Simulation summary

r²SCAN run on yttrium scandium indium nitride Y2Sc3InN6 (space group C2/m, #12), neutral scandium-site vacancy (VSc) (site 1 of 2), 24-atom supercell finished: average outward relaxation of the first-neighbor shell around the defect = 0.160 Å, largest displacement of a host atom = 0.172 Å
r²SCAN run on α-tungsten monoboride (space group I41/amd, #141) finished: volume per atom = 10 Å³/atom [measured: volume 10.27 Å³/atom (diffraction)]